Simulation summary

## Sr3HfTiO7 (space group I4mm, No. 107), -2% (110) biaxial strain
PET-OMAD-S (machine-learned potential) results
strain energy E_s: 9.752 meV per atom
mean biaxial stress (tension positive): -5.927 GPa

## MnS2 (space group Fd-3m, No. 227)
PET-OMat-S (machine-learned potential) results
remark: doubtful: it includes the strain energy of another functional's geometry
total energy with respect to the pyrite-type structure: -61.40 meV per atom

## Pb2Mn2PAs (space group P4mm, No. 99), in the Na2Mn2PAs lattice
GGA-PBEsol results
net spin moment: 0.0 Bohr magnetons per atom

## CsAs4F13 (space group I-4, No. 82)
HSE06@PBE results
computed VBM–CBM gap: 6.9 eV

## HfSi7C8 (space group Pm, No. 6)
optB86b-vdW results
average electron effective mass: 0.44 mₑ

## LaCuOSe (space group P4/nmm, No. 129)
GGA-PBEsol results
computed VBM–CBM gap: 1.5 eV
experiment: band gap = 2.8 eV (ZrCuSiAs type)

## ZrReSe4, sheet
PBEsol+SOC results
work function: 5.4 eV

## SnSi2Ge3 (space group Imm2, No. 44), uniaxially strained by -0.5% along [001]
r2SCAN+SOC results
computed smallest direct gap: 0.809 eV

## Fe2ScIn3S8 (space group R-3m, No. 166), +0.75% (0001) biaxial strain
GGA-PBE results
density of states N(E) averaged over approximately E_F ± 0.4 eV: 0.389 states/eV per atom
DOS spin polarization near E_F: -97.85 %
max. atomic spin moment m_s: 3.277 Bohr magnetons
strain energy E_s: 0.907 meV per atom
mean biaxial stress (tension positive): 0.951 GPa

## ScAl3N4 (space group P3m1, No. 156)
GGA-PBE results
cell volume per atom: 12 A^3/atom

## Fe2Co2PdNi3 (space group Pmm2), +2% biaxial strain in the (001) plane
MACE-MPA-0 (machine-learned potential) results
cell volume per atom: 12 A^3/atom

## Sn2NS (space group P4/mmm)
rSCAN results
density of states N(E) averaged over approximately E_F ± 0.2 eV: 0.569 states/eV per atom

## Mn2Pt3Ni3 (space group Pmmm, No. 47)
MACE-MPA-0 (machine-learned potential) results
formation energy per atom: -0.3 eV atom⁻¹

## C15 CaAl2 (space group Fd-3m), +2% biaxial strain in the (001) plane
PET-OMAD-S (machine-learned potential) results
strain energy E_s: 5.774 meV per atom
mean biaxial stress (tension positive): 2.138 GPa

## Co6Pd (space group C2/m, No. 12), -1.2% (001) biaxial strain
PET-OMat-S (machine-learned potential) results
cell volume per atom: 11 A^3/atom

## BeZnTe2 (space group P3m1)
GW (G₀W₀@PBE) results
computed smallest direct gap: 2.882 eV

## Mg4SiGe (space group P4/mmm, No. 123)
GGA-PBE results
cell volume per atom: 22 A^3/atom

## NaAg2Br2I (space group P3m1), +2% biaxial strain in the (11-20) plane
GGA-PBEsol results
strain energy E_s: 2.278 meV per atom
mean biaxial stress (tension positive): 0.733 GPa

## TiSiO4 (space group Cmmm)
rigid-ion Morse (force field) results
remark: without LO-TO splitting
highest Γ-point phonon frequency: 953 cm-1

## hcp Cu (space group P63/mmc)
GFN1-xTB (tight binding) results
cell volume per atom: 14 A^3/atom
experiment: Cu (Fm-3m): volume = 11.50 Å³/atom (diffraction)

## β-Si3N4 (space group P63/m, No. 176), uniaxially strained by +0.8% along [0001]
SevenNet-l3i5 (machine-learned potential) results
cell volume per atom: 11 A^3/atom
experiment: unstrained Si3N4 (P63/m): volume = 10.40 Å³/atom (295 K, diffraction)

## Ge2InSbTe5 (space group Cm, No. 8)
HSE06 hybrid DFT results
computed VBM–CBM gap: 0.5 eV

## ScTaIn2As2 (space group F222, No. 22)
r2SCAN meta-GGA results
computed VBM–CBM gap: 0.0 eV

## otavite (CdCO3) (space group R-3c), -2.4% biaxial strain in the (10-10) plane
GGA-PBE results
unit cell dimension c: 16.23 Å
density ρ: 4.868 g/cc
average nearest-neighbour interatomic distance: 1.497 Å
minimum distance from C to its nearest neighbors: 1.297 Å
longest C bond length in the first coordination shell: 1.298 Å
out-of-plane strain normal to (10-10): 2.348 %
experiment: unstrained CdCO3 (R-3c): a = 4.92, c = 16.296 Å (X-ray powder diffraction); unstrained CdCO3 (otavite, R-3c): density = 5.03 g/cm³

## YScAlN3 (space group P3m1, No. 156)
PET-OMat-S (machine-learned potential) results
remark: without LO-TO splitting
highest Γ-point phonon frequency: 649 cm-1

## Li2BaGa2 (space group I4/mmm, No. 139)
RPBE results
cell volume per atom: 26 A^3/atom

## ZrGeSiO6 (space group P2, No. 3)
HSE06@PBE results
computed smallest direct gap: 6.486 eV

## simple cubic Si, -1% (111) biaxial strain
DFT-LDA results
density of states N(E) averaged over approximately E_F ± 0.2 eV: 0.413 states/eV per atom
Fermi velocity averaged over the Fermi surface: 13.01 10⁵ m/s
strain energy E_s: 1.493 meV per atom
mean biaxial stress (tension positive): -1.175 GPa

## BeZnSeTe (space group P3m1), +3% biaxial strain in the (0001) plane, other dimensions held
GLLB-SC results
hole effective mass (harmonic mean over directions): 0.327 mₑ

## TaCuAl10 (space group R-3, No. 148), uniaxially strained by -1% along [0001]
EAM (force field) results
remark: doubtful: it relaxed to a cell whose proportions differ from the given one's by over 8%
cell volume per atom: 16 A^3/atom

## Sn3SSeTe (space group P3m1, No. 156)
MS2 results
formation energy per atom: -0.3 eV atom⁻¹

## ScInGa2O6 (space group R3, No. 146)
MACE-MPA-0+D3(BJ) (machine-learned potential) results
C44: 68.53 GPa
ν_VRH: 0.309
polycrystalline longitudinal sound velocity: 6.691 km/s
v_t (polycrystal): 3.518 km/s
Debye temperature from elastic constants: 526.9 K